Calculated properties

* ScInSe2 (R-3m): LDA theoretical smallest direct gap 0.705 eV
* Ca2SnO4 (Pbam): SG4 theoretical smallest direct gap 2.947 eV; vs measured: band gap 5.05 eV
* AgZnPS4 (I-4), (100) surface, slab thickness = 8.5 Å: HSE06 theoretical smallest direct gap 3.577 eV; vs measured: bulk AgZnPS4 (Pna21): optical gap 2.76 eV (at an unstated temperature)
* In3Al2N4As (R3m), (11-20) surface, slab thickness = 7.0 Å: HSE06 theoretical smallest direct gap 0.917 eV
* YbZn2As2 (P-3m1): HISS (remark: doubtful) theoretical smallest direct gap 1.159 eV
* ordered Cd0.4Hg0.2Zn0.4S (Cm): HSEsol theoretical smallest direct gap 1.826 eV
* Sr2CdPAs (Cmc2_1), (100) surface, slab thickness = 8.7 Å: HSE06 theoretical smallest direct gap 0.965 eV
* RbNaSe (P4/nmm): LAK theoretical smallest direct gap 2.757 eV
* Rb2Te5 (C2/m), (110) surface, slab thickness = 13.5 Å: HSE06 theoretical smallest direct gap 1.558 eV
* InSb3STe5 (Cm), 2D sheet, 1 monolayer: HSE06+D3 theoretical smallest direct gap 1.162 eV
* ordered Mg0.6Hg0.4Se (I-4m2): HSE06 theoretical smallest direct gap 1.414 eV
* MgSnN2, (100) film, about 9 Å thick ({10-10} on the underlying hexagonal axes): MGGAC theoretical smallest direct gap 0.735 eV
* Ca2PF (Pmmn), (010) surface, slab thickness = 10.6 Å: optB88-vdW (remark: doubtful: the gap is so narrow that the bands may be crossed or inverted) theoretical smallest direct gap 0.143 eV
* AlSCl (P3m1): SG4 theoretical smallest direct gap 3.715 eV
* Cs2CaF4 (I4/mmm): vdW-DF3-opt2 theoretical smallest direct gap 6.282 eV
* LaBiO3 (P21/c), (010) surface, 9.5 Å film: HSE06 theoretical smallest direct gap 3.754 eV
* CdHg2Zn2Se5 (I-4m2), (100) surface, 8.3 Å film: HISS theoretical smallest direct gap 2.050 eV
* ordered ScSBr0.5I0.5 (Pmm2), 2D sheet, N = 2 layers: HSE06+D3 theoretical smallest direct gap 2.814 eV, hole mass (harmonic mean over directions) 0.360 m_e
* Ga4NP2As (P3m1), (11-20) surface, slab thickness = 3.7 Å: HSE06 theoretical smallest direct gap 3.154 eV
* RbK2P (Fm-3m), (110) surface, slab thickness = 14.0 Å: HISS theoretical smallest direct gap 0.954 eV
* YAl3O6, (100) surface slab, thickness: approx. 10 Å, indexing: ordered cell, substitution: In for outermost Al: HSE06 (remark: doubtful: the cells may differ in a second way, such as a distortion that only some of them made, so their differences needn't come from the stated change) theoretical smallest direct gap 2.988 eV
* Ca4GeS5 (I4): r²SCAN theoretical smallest direct gap 2.945 eV
* InAlSe2 (C2/c), (001) surface, 17.2 Å film: HSE06 theoretical smallest direct gap 1.585 eV
* LuTlPo2 (R-3m), (11-20) surface, 13.2 Å film: r²SCAN theoretical smallest direct gap 1.355 eV
* CsAuC2 (P4/mmm), (110) surface, slab thickness = 6.7 Å: HSE06 theoretical smallest direct gap 3.021 eV
* ordered AgBr0.5I0.5 (P6_3mc), 2D sheet, N = 3 layers: PBE0@PBE theoretical smallest direct gap 2.722 eV
* Tl2HgSnTe4 (I-42m), (100) surface, slab thickness = 4.2 Å: HSE06 theoretical smallest direct gap 1.419 eV
* MgGaNO (Pca21), (100) surface, 11.2 Å film: HSE06 theoretical smallest direct gap 2.971 eV
* Pb2CdO2I2 (C2/m), sheet, 1 layer: HSE06 theoretical smallest direct gap 3.445 eV
* LuBiO4 (P2_1/c), (100) surface, slab thickness = 7.6 Å: r²SCAN theoretical smallest direct gap 1.008 eV
* GeSi2 (Pmna), (001) surface, 11.0 Å film, hydrogen-capped: PBEsol theoretical smallest direct gap 0.803 eV
* IrSnSe (P2_1/c): HSE06 theoretical smallest direct gap 1.368 eV, hole mass (harmonic mean over directions) 0.313 m_e